At the PBE+D3 level, MgCdZn2O4 in R3m, No. 160 ((0001) biaxial strain, ε = +1.5%) shows a mean electron effective mass of 0.16 m_e.

According to r²SCAN+SOC, ThOs2B2 in Fddd, No. 70 ((010) biaxial strain, ε = +0.5%) has a density of states within about 0.2 eV of the Fermi level of 0.291 states/eV per atom.

According to DFT (PBEsol), InGa4AlN6 in Cm, No. 8 has a hole mass (harmonic mean over directions) of 0.487 m_e.

According to WC, In2GaNAs2 in P3m1, No. 156 has a density of states within about 0.2 eV of the Fermi level of 0.125 states/eV per atom.

At the PBE+U level, KCuVO3 in C2/c shows a net magnetic moment of 0.17 μB/atom.

At the DFT (PBEsol) level, weberite-type Y3TaO7 in C2221, No. 20 shows a hole mass (harmonic mean over directions) of 1.843 m_e.

In the lab, CdCl2 (R-3m) shows a band gap of 6.4 eV (single crystal, near-normal-incidence reflectance). At the HSE06@PBE level, CdCl2 in Pbcn, No. 60 shows a calculated smallest direct gap of 3.829 eV.

According to LAK, Mn4AuZn3 in P4/mmm (+1% uniaxial strain along [100]) has a density of states within about 0.2 eV of the Fermi level of 0.402 states/eV per atom, a spin polarisation near the Fermi level of -30.61 % and a largest spin moment on one atom of 4.034 μB.